With r2SCAN meta-GGA, we obtain for spinel V2MgO4 [Fd-3m, No. 227] (-0.8% axial strain in the [001] direction) (remark: not the ground state) a volume of 10.5 Å³/atom. In the lab, unstrained V2MgO4 (Fd-3m) shows a volume of 10.66 Å³/atom (diffraction).
With GFN1-xTB (tight binding), we obtain for GeSi6C [P3m1] (+1% biaxial strain in the (0001) plane) a volume of 19.8 Å³/atom.
With DFT-LDA, we obtain for Ag3HF2 [P-3m1, No. 164] a volume of 11.8 Å³/atom.
With DFT (PBEsol), we obtain for CuAu2SbSe4 [I-42m, No. 121] a volume of 24.9 Å³/atom.
Calculations on VSiC2 [Pmn2_1, No. 31] with DFT (PBEsol) yield a volume of 10.8 Å³/atom.
With PET-OMAD-S (machine-learned potential), we obtain for Cu4Cs4Te3Se [Cm, No. 8] a volume of 39.1 Å³/atom.
Calculations on M'-TaGdO4 (-2% (001) biaxial strain) with DFT (PBEsol) yield a volume of 12.1 Å³/atom. Experiment gives unstrained TaGdO4 (P2/c) a volume of 12.61 Å³/atom (diffraction).
Calculations on Nb4Ta [I4/m, No. 87] with PET-MAD-S 1.6 (machine-learned potential) yield a volume of 18.2 Å³/atom.
With HSE06 hybrid DFT, we obtain for Rb2SO2F4 [I4/mmm] a volume of 17.3 Å³/atom.
With HSE06 hybrid DFT, we obtain for fluorite-type In2Pt (+0.75% axial strain in the [110] direction) a volume of 22.0 Å³/atom. When unstrained In2Pt (Fm-3m) is measured, the volume is 21.48 Å³/atom (diffraction).
Calculations on TaP [Pnma, No. 62] with DFT (PBEsol) yield a volume of 15.7 Å³/atom.
With HSE06 hybrid DFT, we obtain for GaZn2La3 [P4/mmm, No. 123] (+1.5% (100) biaxial strain) a volume of 27.4 Å³/atom.
Calculations on L10 PtZn with MS-PBEl yield a volume of 14.0 Å³/atom. Measurements on it find a volume of 14.40 Å³/atom (diffraction).
With DFT (PBEsol), we obtain for CdIn4P4Se [R3m] a volume of 25.9 Å³/atom.
Calculations on CuNb [P2/m, No. 10] with vdW-DF3-opt2 yield a volume of 14.7 Å³/atom.
With HSE06 hybrid DFT, we obtain for MgCa2N6C6O6 [R-3, No. 148] a volume of 10.2 Å³/atom.